Calculated properties

triclinic Al4SeS5 [P1] | HSE | formation energy: -1.17 eV atom⁻¹
monoclinic ZnAg2SiS4 [Pc] | HSE | calculated band gap: 2.96 eV; vs experimental value: optical gap 3.28 eV (at an unstated temperature, by diffuse reflectance spectroscopy)
orthorhombic Ir2Ti [Cmmm] | MACE-MPA-0 (machine-learned potential) | V/N: 14.8 Å^3/atom
GeO [Imm2], at 4 GPa | HSE | calculated band gap: 2.51 eV
monoclinic AlTl3Ca2 [Cm] | GGA-PBEsol | V/N: 26.4 Å^3/atom
trigonal HgZnSeTe [P3m1] | PBEsol+D3(BJ) | calculated band gap: 0.00 eV
orthorhombic Au2MoTa [Pmmm] | MS1 (remark: doubtful: it includes the strain energy of another functional's geometry) | formation energy: 0.00 eV atom⁻¹
hexagonal YSH [P-6m2], -1.6% biaxial strain parallel to (11-20) | r²SCAN | energy difference ΔE with respect to the unstrained lattice: 5.843 meV per atom | average in-plane stress (σ_xx + σ_yy)/2 (tensile > 0): -3.819 GPa